Computed values

Compound & Symmetry & Case & Functional & Volume [Å³ per atom] & experimental value \\
\hline
CS2 & Pbcn & - & rVV10 & 25.1 & - \\
InB2N3 & P63/m & - & r2SCAN+rVV10 & 11.0 & - \\
Pd8SSe7 & P1, no. 1 & external pressure of 4.5 GPa & r²SCAN & 19.0 & - \\
BiP3Y4 & Pm-3m, no. 221 & - & HSE06 & 24.9 & - \\
GaNiZr4 & P4/mcc, no. 124 & - & r²SCAN & 19.4 & - \\
As2Sc3Se & P-3m1, no. 164 & - & LDA & 19.3 & - \\
V2PdAu & P4/mmm & - & LDA & 13.9 & - \\
LaRhSi2 & Cmcm, no. 63 & [010] axis strained uniaxially by -1% & r²SCAN & 19.3 & - \\
S4Se2TiZr2 & P3m1, no. 156 & [11-20] axis strained uniaxially by +1% & rev-vdW-DF2 & 22.2 & - \\
Fe2PdTi3 & P4/mmm, no. 123 & - & PBEsol & 13.3 & - \\
Fe13Ga3 & Amm2 & - & r²SCAN & 12.1 & - \\
In2Ir & Fddd, no. 70 & (001) biaxial strain, ε = -3% & r²SCAN & 19.3 & - \\
LaYNi2Ge4 & Amm2 & -0.75% biaxial strain in the (001) plane & r²SCAN & 18.3 & - \\
CdCu2HfSe4 & Ama2, no. 40 & - & SevenNet-0 (machine-learned potential) & 25.0 & - \\
Mg5Pd4Ni & P4/mmm & - & PBEsol & 15.1 & - \\
Ag3Ni2 & I4/mmm, no. 139 & - & SevenNet-l3i5 (machine-learned potential) & 15.2 & - \\
CaN2Ti & Pmmn, no. 59 & - & PBEsol & 13.1 & volume = 13.41 Å³/atom (293 K, diffraction) \\
MgS2Zn & Pmc21, no. 26 & [010] axis strained uniaxially by -2.4% & r²SCAN & 20.9 & - \\
C2GeSi3 & Cm, no. 8 & (001) biaxial strain, ε = -1.5% & SevenNet-l3i5 (machine-learned potential) & 13.4 & - \\
TaCoIrAl5 & P1 & - & PBEsol & 14.3 & - \\
Cd2Pb3SnTe6 & P-3m1, no. 164 & - & PBEsol & 30.8 & - \\
MoN4Na2Si & I-4, no. 82 & - & HSE06 & 13.5 & - \\
BaGeSi & P213, no. 198 & - & SevenNet-0 (machine-learned potential) & 27.6 & - \\
Se4TiZr & P2/m, no. 10 & - & r2SCAN+rVV10 & 23.9 & volume = 23.13 Å³/atom (diffraction) \\
HKNaP & P3m1, no. 156 & [11-20] axis strained uniaxially by +3% & PET-OMat-S (machine-learned potential) & 24.1 & - \\
H7K3Si & P4/mbm, no. 127 & - & PET-MAD-S 1.6 (machine-learned potential) & 13.9 & - \\
In2O6PdSn & R3, no. 146 & - & r²SCAN & 12.6 & - \\
Ge2PdPt & Pmn21, no. 31 & (001) biaxial strain, ε = +1.5% & r²SCAN & 16.5 & - \\
LaTiNi2Ge2 & P-3m1 & - & r²SCAN & 17.3 & - \\
Ag3Au3In5Pd & P3m1, no. 156 & - & PET-OMat-S (machine-learned potential) & 22.6 & - \\
GaGe3Mn4 & R3, no. 146 & (10-10) biaxial strain, ε = +3.6% & PBEsol & 13.4 & - \\
PbZn2SnS4 & Pmmm & - & PET-OMat-S (machine-learned potential) & 21.6 & - \\